DFT (PBE) run on MnP-type PdGe, -0.75% uniaxial strain parallel to [001] finished: maximum first-shell Ge–neighbour separation r_max = 2.991 Å, average Poisson strain = 0.300 %
DFT (PBE) run on BaSrHf2O6 in Cmmm finished: average electron effective mass = 0.50 m0
SevenNet-l3i5 (machine-learned potential) run on TiLaKO₄ in #107 finished: volume per atom = 13.9 Å^3/atom [experiment: TiLaKO4 (P4/nmm): volume 14.20 Å³/atom (298 K, diffraction)]
DFT (PBE) run on ordered HgSe₀.₂₅Te₀.₇₅ in #215, uniaxial [111] strain of -3.6%, laterally clamped (remark: without LO-TO splitting) finished: highest Γ-point phonon frequency = 149 cm⁻¹
DFT (PBE) run on galena (PbS), under an applied pressure of 3 GPa (remark: without LO-TO splitting) finished: highest Γ-point phonon frequency = 79 cm⁻¹ [experiment: PbS (Fm-3m) at ambient pressure: highest zone-centre phonon 65 cm⁻¹ (at 300 K)]
DFT (PBE) run on Cu₂CdAuCe₄ in #47 finished: ΔEf = -0.22 eV atom⁻¹
HSEsol run on GaScP₂O₈ in #81 finished: theoretical bandgap energy = 6.82 eV
CHGNet 0.3.0 (machine-learned potential) run on BaSb₂O₆ in #162, biaxial ε∥ = -1.2%, (0001) plane finished: strain energy per atom = 1.985 meV atom⁻¹, average in-plane stress (tensile positive) = -1.807 GPa
DFT (PBEsol) run on Zr6NiTe2 in P-62m, +1.2% biaxial strain in the (0001) plane finished: average DOS within approximately ±0.2 eV of the Fermi level = 0.631 states/eV per atom, strain energy per atom = 4.204 meV atom⁻¹, average in-plane stress (tensile positive) = 2.677 GPa
GFN1-xTB (tight binding) run on ReW₃S₈ in #25 (remark: doubtful: it relaxed to a cell whose proportions differ from the given one's by over 8%) finished: average DOS within approximately ±0.4 eV of the Fermi level = 0.206 states/eV per atom
DFT (PBEsol) run on Mn3OF5 in P-1, +4.5% biaxial strain in the (001) plane (remark: not the ground state) finished: maximum first-shell O–neighbour separation r_max = 1.976 Å, (001) out-of-plane strain = -3.878 %
DFT (PBE) run on alpha-quartz BeF₂, applied [112̄0]–[0001] shear of +0.75% finished: average electron effective mass = 0.67 m0
DFT (PBE) run on LuYO₃ in #156, biaxial ε∥ = -2%, (0001) plane finished: theoretical bandgap energy = 4.09 eV
SCAN run on Zn2AgAl in F-43m finished: theoretical bandgap energy = 0.00 eV
MACE-MPA-0 (machine-learned potential) run on Mg2TiGeS6 in R3 finished: modulus of rigidity (Hill average) = 18.84 GPa, Young's modulus E in the Hill approximation = 51.30 GPa, elastic stiffness c11 = 99.97 GPa, elastic stiffness c12 = 63.78 GPa, elastic stiffness c13 = 34.26 GPa, elastic stiffness c33 = 95.94 GPa
SevenNet-0 (machine-learned potential) run on AlIn₆As₇ in #119, -1.5% uniaxial strain parallel to [110] finished: volume per atom = 28.5 Å^3/atom